PET-OMAD-S (machine-learned potential) gives Nb4Al3 in I4/mmm, #139 a shear modulus (Hill average) of 40.76 GPa, a Young's modulus (Hill average) of 110.6 GPa, an elastic constant C11 of 162.0 GPa, an elastic constant C12 of 135.2 GPa, an elastic constant C13 of 86.13 GPa and an elastic constant C33 of 222.9 GPa.

r2SCAN gives Ga3B2As4Sb in Cm, #8 a hole mass (harmonic mean over directions) of 0.160 m_e.

r2SCAN predicts that VW2Si6 in Immm, #71 (under uniaxial strain of +1.6% in the [100] direction) has a volume of 13.2 Å³ per atom.

PBEsol predicts that C4H7BrINTe2 in Cc, #9 (under uniaxial strain of -1% in the [001] direction) has a mean electron mass of 1.89 electron masses.

Measurements on TaPd3 (I4/mmm) find a volume of 15.01 Å³/atom (diffraction). EAM (force field) predicts that D022 TaPd3 in I4/mmm, #139 has a volume of 15.7 Å³ per atom.

In experiments on C9H10N2 (P21), the volume is 9.33 Å³/atom (153 K, diffraction). r2SCAN+D3(BJ) gives C9H10N2 in P21, #4 a volume of 8.9 Å³ per atom.

MVS predicts that Al4GaN4As in I-4m2, #119 (uniaxial ε_[001] = +3%, ε_⊥ = 0) has a refractive index at 193 nm of 2.927 and an extinction coefficient at 193 nm of 1.800.

HSE06 predicts that WAsBi in I4/mmm, #139 has a density of states within about 0.2 eV of the Fermi level of 0.539 states/eV per atom.

HSE06 gives InGa5B2P8 in R3m (-0.8% uniaxial strain along [0001]) a theoretical smallest direct gap of 0.797 eV.

vdW-DF-C09 predicts that Au5Ag4Bi in P3m1, #156 (with the lattice vectors of Au5In4Bi) has a density of states within about 0.2 eV of the Fermi level of 0.402 states/eV per atom.

LDA gives Sc5YN6 in P4/mmm, #123 (remark: doubtful: it includes the strain energy of another functional's geometry) an energy of formation of -2.48 eV per atom.

PBEsol gives LiTaPt2 in P4/mmm, #123 (remark: doubtful) a lattice constant c of 6.916 Å.

r2SCAN predicts that Ta3Au2 in I4/mmm has an energy of formation of -0.17 eV per atom.

HSE06 gives MoRh3Al2 in P4/mmm, #123 an energy of formation of -0.95 eV per atom.

PBEsol predicts that CrAu4 in I4/m, #87 (up-up-down spin configuration) has a theoretical band gap of 0.00 eV.

PBEsol gives ZnAlPSe in R3m, #160 (remark: without LO-TO splitting) a top optical phonon of 434 cm⁻¹.

rev-vdW-DF2 gives O in I4/mmm (at 2 GPa) a density of states within about 0.2 eV of the Fermi level of 0.390 states/eV per atom and a mean Fermi velocity of 5.547 10⁵ m/s.

SevenNet-0 (machine-learned potential) predicts that Ag4NpO5 in I4/m, #87 has a bulk modulus of 59 GPa.

PBEsol gives Co4AgNi in P-6m2, #187 (remark: without LO-TO splitting) a top optical phonon of 316 cm⁻¹.

PBEsol gives CsInI3 in R-3, #148 (under biaxial strain of -1.5% in the (0001) plane) a strain normal to the (0001) plane of 1.839 %.

PBEsol predicts that Be4ZnTe5 in I-4m2 has a volume of 23.2 Å³ per atom.

LDA gives Ti5WCo4 in P4/mmm a density of states within about 0.2 eV of the Fermi level of 1.045 states/eV per atom.

SevenNet-0 (machine-learned potential) gives Ag3AsO4 in C2/c (remark: without LO-TO splitting) a top optical phonon of 718 cm⁻¹.

Experiment gives MnPd (CuAuI type, P4/mmm) an ordered moment of 4.4 μB (for Mn, 298 K, neutron diffraction). WC gives B2 MnPd (remark: not the ground state) a density of states within about 0.2 eV of the Fermi level of 0.581 states/eV per atom, a spin polarisation near the Fermi level of -54.56 % and a largest spin moment on one atom of 3.780 μB.

r2SCAN gives Ba2PbO2S2 in P21/m, #11 a mean electron mass of 0.47 electron masses.

PBEsol predicts that TiRuO3 in R-3m, #166 (remark: without LO-TO splitting) has a top optical phonon of 806 cm⁻¹.

MACE-MPA-0 (machine-learned potential) predicts that Al3Mo13 in Amm2, #38 (remark: without LO-TO splitting) has a top optical phonon of 295 cm⁻¹.

MACE-MPA-0 (machine-learned potential) predicts that TlPdF3 in Pm-3m, #221 has a bulk modulus of 64 GPa.

rMS-RPBEl predicts that HfPdRuGa in F-43m, #216 has an energy of formation of -0.68 eV per atom.

Experimentally, ZrAl3 (D023 tetragonal (tI16), I4/mmm) has a formation enthalpy of -206.4 kJ/mol (298 K, solution calorimetry in liquid Al). SevenNet-l3i5 (machine-learned potential) gives L12 ZrAl3 in Pm-3m, #221 an energy of formation of -0.50 eV per atom.

PBEsol+SOC gives ordered CoNiGe0.5Si0.5 in P4mm, #99 a net moment of 0.12 μB per atom.

r2SCAN gives KLiPb2S3 in Cm, #8 a lowest optical phonon at the zone centre (negative if imaginary) of 40.74 cm⁻¹, a mean electronic relative permittivity of 5.518 and a long-wavelength refractive index (mean over directions) of 2.349.